First-principles data

At the LDA level, AgCu3Zn4 (space group P4/mmm) (+1.5% uniaxial strain along [001]) shows a D(E) averaged from about 0.2 eV below to about 0.2 eV above E_F of 0.258 states/eV per atom, an elastic strain energy of 0.559 meV/atom and a uniaxial stress (tension positive) of 0.617 GPa. At the HSE06 level, trigonal MoSn2S2Se4 (space group P3m1, No. 156) shows a D(E) averaged from about 0.2 eV below to about 0.2 eV above E_F of 0.084 states/eV per atom. At the SG4 level, monoclinic ZrRu3Ge2Si2 (space group Pm, No. 6) shows a D(E) averaged from about 0.2 eV below to about 0.2 eV above E_F of 0.588 states/eV per atom. At the LDA level, B2 PdCu (space group Pm-3m) shows a D(E) averaged from about 0.2 eV below to about 0.2 eV above E_F of 0.893 states/eV per atom, an average band velocity magnitude at E_F of 3.313 10⁵ m/s, an arithmetic mean of the Voigt and Reuss shear moduli of 58.71 GPa, a VRH-averaged elastic modulus E of 161.3 GPa, a stiffness matrix element C11 of 239.0 GPa and a stiffness matrix element C12 of 199.6 GPa. According to BLYP, monoclinic Zr3Pd2Si4 (space group C2/m, No. 12) has a D(E) averaged from about 0.2 eV below to about 0.2 eV above E_F of 0.394 states/eV per atom. According to PBEsol, orthorhombic MgTiCdGa (space group Pmmm, No. 47) has a D(E) averaged from about 0.2 eV below to about 0.2 eV above E_F of 0.479 states/eV per atom, an average band velocity magnitude at E_F of 4.208 10⁵ m/s, an arithmetic mean of the Voigt and Reuss shear moduli of 52.48 GPa, a VRH-averaged elastic modulus E of 131.2 GPa, a Poisson's ratio (Hill) of 0.250 and a v_L (polycrystal) of 5.096 km s⁻¹. At the LDA level, trigonal AuCuIn2Sb4 (space group P3m1, No. 156) (remark: doubtful) shows a D(E) averaged from about 0.2 eV below to about 0.2 eV above E_F of 0.449 states/eV per atom. At the LDA level, an ultrathin sheet of HfZrTaS6 (strained -1.2% along both in-plane axes) shows a D(E) averaged from about 0.2 eV below to about 0.2 eV above E_F of 0.325 states/eV per atom. At the PBEsol level, trigonal LiSmPd2P2 (space group P-3m1, No. 164) ([1-100] axis strained uniaxially by +2.4%) shows a D(E) averaged from about 0.2 eV below to about 0.2 eV above E_F of 1.692 states/eV per atom, a spin polarization P close to the Fermi level of 71.37 %, a largest on-site spin moment of 5.316 μ_B, an elastic strain energy of 3.024 meV/atom and a uniaxial stress (tension positive) of 2.517 GPa. According to LDA, MgTi3Pt4 (space group R-3m) (on the lattice of MgTi3Co4) has a D(E) averaged from about 0.2 eV below to about 0.2 eV above E_F of 0.752 states/eV per atom. According to BEEF-vdW, orthorhombic Ba4Zn3Al (space group Pmm2, No. 25) (applied [100]–[001] shear of +2.25%) has a D(E) averaged from about 0.2 eV below to about 0.2 eV above E_F of 0.808 states/eV per atom. According to HISS, rhombohedral SbBS (space group R-3m, No. 166) has a D(E) averaged from about 0.2 eV below to about 0.2 eV above E_F of 0.099 states/eV per atom. At the WC level, Y3Ru2Al (space group P4/mmm) (on the lattice of Y3Ru2In) shows a D(E) averaged from about 0.2 eV below to about 0.2 eV above E_F of 0.558 states/eV per atom. When PrRuSi (P4/nmm) is measured, the ordered moment is 2.67 μB (for Pr, neutron diffraction). At the HISS level, tetragonal PrRuSi (space group P4/nmm, No. 129) shows a D(E) averaged from about 0.2 eV below to about 0.2 eV above E_F of 0.506 states/eV per atom, a spin polarization P close to the Fermi level of -27.59 % and a largest on-site spin moment of 2.103 μ_B. According to rMS-RPBEl, L21 ZrCo2Ga ((001) plane strained biaxially by -1%) has a D(E) averaged from about 0.2 eV below to about 0.2 eV above E_F of 0.358 states/eV per atom, an average band velocity magnitude at E_F of 3.694 10⁵ m/s, a spin polarization P close to the Fermi level of 90.93 %, a largest on-site spin moment of 0.709 μ_B, an elastic strain energy of 2.367 meV/atom and a mean in-plane stress σ_∥ (positive = tensile) of -2.533 GPa. According to HISS+SOC, orthorhombic La4PdAg3 (space group Pmm2, No. 25) ((001) plane strained biaxially by +1.5%) has a D(E) averaged from about 0.2 eV below to about 0.2 eV above E_F of 0.712 states/eV per atom, an elastic strain energy of 2.024 meV/atom and a mean in-plane stress σ_∥ (positive = tensile) of 0.737 GPa. According to PBEsol, tetragonal TiMnRh2 (space group P4/mmm, No. 123) (remark: not the ground state) has a D(E) averaged from about 0.2 eV below to about 0.2 eV above E_F of 0.791 states/eV per atom, an average band velocity magnitude at E_F of 3.454 10⁵ m/s, a spin polarization P close to the Fermi level of 8.18 %, a largest on-site spin moment of 3.415 μ_B, a MCA energy (positive for easy-axis anisotropy) of 0.008 meV/atom and a volumetric magnetocrystalline anisotropy K_mc (positive for easy axis, negative for easy plane) of 0.088 MJ/m³. At the HISS level, MnFe5Ga4 (space group P4/mmm) (remark: doubtful: it relaxed to a cell whose proportions differ from the given one's by over 8%) shows a D(E) averaged from about 0.2 eV below to about 0.2 eV above E_F of 0.198 states/eV per atom, a spin polarization P close to the Fermi level of 12.01 % and a largest on-site spin moment of 4.193 μ_B. At the OFR2 level, orthorhombic TiZrCr (space group Imma, No. 74) shows a D(E) averaged from about 0.2 eV below to about 0.2 eV above E_F of 1.468 states/eV per atom. In experiments on unstrained La2NiO4 (phase not stated), the ordered moment is 1.68 μB (for Ni, neutron diffraction). According to PBEsol, La2NiO4 (space group I4/mmm) (+2% biaxial strain in the (001) plane, other dimensions held) has a D(E) averaged from about 0.2 eV below to about 0.2 eV above E_F of 0.273 states/eV per atom, a spin polarization P close to the Fermi level of -50.85 % and a largest on-site spin moment of 0.422 μ_B. According to PBEsol, rhombohedral Sc4RhCu2In (space group R-3m, No. 166) (at a pressure of 8 GPa) has a D(E) averaged from about 0.2 eV below to about 0.2 eV above E_F of 0.639 states/eV per atom. According to r2SCAN, Ba4Se3 (space group C2/m) (on the lattice of Sr4Se3) has a D(E) averaged from about 0.2 eV below to about 0.2 eV above E_F of 0.575 states/eV per atom, a stiffness matrix element C11 of 61.41 GPa, a stiffness matrix element C12 of 41.09 GPa, a stiffness matrix element C13 of 35.91 GPa, a stiffness matrix element C33 of 49.54 GPa and a stiffness matrix element C44 of -2.77 GPa. According to r2SCAN, rhombohedral AuMg5Ga4 (space group R-3m, No. 166) has a D(E) averaged from about 0.2 eV below to about 0.2 eV above E_F of 0.369 states/eV per atom. At the r2SCAN level, Mg2Pt5P2 (space group P4/mmm) shows a D(E) averaged from about 0.2 eV below to about 0.2 eV above E_F of 0.203 states/eV per atom. According to MS2, cubic Ta3WC4 (space group Pm-3m, No. 221) has a D(E) averaged from about 0.2 eV below to about 0.2 eV above E_F of 0.339 states/eV per atom. According to PBEsol, monoclinic WTi2Ge2Si4 (space group C2/m, No. 12) (fixed WMo2Ge2Si4 cell) has a D(E) averaged from about 0.2 eV below to about 0.2 eV above E_F of 0.423 states/eV per atom. According to SCAN+rVV10, CuFePb (space group P4/nmm) (on the lattice of CuFeSb) has a D(E) averaged from about 0.2 eV below to about 0.2 eV above E_F of 0.614 states/eV per atom, a spin polarization P close to the Fermi level of -45.34 % and a largest on-site spin moment of 2.800 μ_B. At the r2SCAN level, tetragonal V3Re2Al (space group P4/mmm, No. 123) shows a D(E) averaged from about 0.2 eV below to about 0.2 eV above E_F of 0.569 states/eV per atom, a spin polarization P close to the Fermi level of 61.28 % and a largest on-site spin moment of 1.015 μ_B. According to PBEsol, an ultrathin sheet of Nb2S2SeTe has a D(E) averaged from about 0.2 eV below to about 0.2 eV above E_F of 0.697 states/eV per atom. At the PBEsol level, tetragonal U3Si2C2 (space group I4/mmm, No. 139) shows a D(E) averaged from about 0.2 eV below to about 0.2 eV above E_F of 1.556 states/eV per atom, a spin polarization P close to the Fermi level of 55.73 % and a largest on-site spin moment of 1.238 μ_B. At the PBEsol level, hexagonal SrRuO3 (SRO) (space group P63mc, No. 186) (at a pressure of 20 GPa) shows a D(E) averaged from about 0.2 eV below to about 0.2 eV above E_F of 0.658 states/eV per atom. According to r2SCAN, trigonal BaRh2O6 (space group P-31m, No. 162) (remark: doubtful: the average over energy may be far from the value at the Fermi level itself, and can even change the other way) has a D(E) averaged from about 0.2 eV below to about 0.2 eV above E_F of 0.526 states/eV per atom.